First-principles data

When Y3Al2InN6 (C2/m) (on the lattice of Y3Sc2InN6) is calculated with PBEsol, the calculated E_gap is 1.11 eV. When 6H-ZnS (#186) (external pressure of 3 GPa) is calculated with HSE06, the calculated E_gap is 3.49 eV. In the lab, ZnS (6H, P63mc) at ambient pressure shows a band gap of 3.84 eV. When BaCoRhGe2 (#119) is calculated with HSE06, the calculated E_gap is 0.00 eV. When AgAlSe2 (#115) is calculated with GW (G0W0@HSE06), the calculated E_gap is 2.18 eV. When AgAlSe2 (I-42d) is measured, the band gap is 2.55 eV. When ZrRh3 (#166) is calculated with PBEsol+DMFT, the calculated E_gap is 0.00 eV. We ran HSE12s+SOC on Ge5SSe2Te2 (R3m) and found that its calculated E_gap is 0.49 eV. When CaMg3 (#194) is calculated with PBEsol, the calculated E_gap is 0.00 eV. When LaYRhPd (#38) is calculated with HSE06, the calculated E_gap is 0.00 eV. When V2TiMoSi4 (#25) is calculated with TPSS, the calculated E_gap is 0.00 eV. When Mg2GaBiO6 (#146) (ε_biax = -4.5% in the (10-10) plane, all other strains zero) is calculated with PBEsol, the calculated E_gap is 1.73 eV. When Cd3HgS3Se (#156) is calculated with HSE06, the calculated E_gap is 1.29 eV. When MoN (#194) is calculated with WC, the calculated E_gap is 0.00 eV. When MoN (hexagonal, ordered, P63mc) is measured, the band gap is 0 eV (a metal, no gap). We ran r2SCAN on MgTiIrTl (#216) and found that its calculated E_gap is 0.86 eV. We ran HSE06 on TiNbAu (P4/nmm) (+2.4% uniaxial strain along [100]) and found that its calculated E_gap is 0.00 eV. We ran optB88-vdW on TaMo (Imma) and found that its calculated E_gap is 0.00 eV. We ran HISS on zinc-blende SrO (F-43m) and found that its calculated E_gap is 4.57 eV. As measured, SrO (Fm-3m) has a band gap of 5.8 eV. We ran r²SCANh on Cs4ZnAsP (#160) and found that its calculated E_gap is 1.52 eV. We ran DSH on Ca4Nb2O9 (#176) and found that its calculated E_gap is 7.21 eV. When GaAlB2N4 (R3m) (-0.5% biaxial strain in the (0001) plane) is calculated with DSH, the calculated E_gap is 4.76 eV. We ran HSE06 on ZrGeO4 (#20) and found that its calculated E_gap is 6.34 eV. We ran HSE06 on Ga3AlAs3Sb (#160) (shear strain of +2.4% between the [0001] and [1-100] directions) and found that its calculated E_gap is 0.67 eV. We ran HSE06 on In4NPAs2 (R3m) (-1% uniaxial strain along [1-100]) and found that its calculated E_gap is 0.00 eV. We ran SCAN+rVV10 on Sn3Pb2Si3 (#156) (using the Sn3Ge2Si3 cell parameters) and found that its calculated E_gap is 0.00 eV. We ran DD-r²SCANH on AlNbO4 (#65) (ε_biax = +2% in the (100) plane, all other strains zero) and found that its calculated E_gap is 3.75 eV. We ran optB88-vdW on GeS2-II and found that its calculated E_gap is 2.21 eV. In experiments on GeS2 (phase not stated), the band gap is 3.4 eV. When Ga3NSb2 (#119) (using the In3NSb2 cell parameters) is calculated with AM05, the calculated E_gap is 0.00 eV. When MgHfIrZn (#216) is calculated with r2SCAN, the calculated E_gap is 0.00 eV. When PbGe2SeTe2 (#156) is calculated with HISS, the calculated E_gap is 1.08 eV. When NbIrSn (F-43m) is calculated with r²SCANh, the calculated E_gap is 1.37 eV. When Cs2K2ZnBiP (#160) is calculated with DSH, the calculated E_gap is 1.63 eV. We ran PBEsol on MgCd4ZnTe6 (#156) and found that its calculated E_gap is 0.83 eV. When CsRbLi4I6 (#12) is calculated with PBEsol, the calculated E_gap is 3.65 eV.